Task: estimate the hybrid DFT (HSE06) result for CaZn2P2 [P-3m1].
Answer: theoretical band gap 1.52 eV

Q: What does hybrid DFT (HSE06) give for Ba2Ta2O7 [Cmcm]?
A: The theoretical band gap is 4.42 eV.

Task: estimate the hybrid DFT (HSE06) result for Ba3V2O8 [R-3m, #166].
Answer: theoretical band gap 5.49 eV
In the lab, it shows a band gap of 3.8 eV (powder, diffuse reflectance).

Task: estimate the DFT (r2SCAN) result for HfZr2N4 [Pnma, #62].
Answer: theoretical band gap 0.26 eV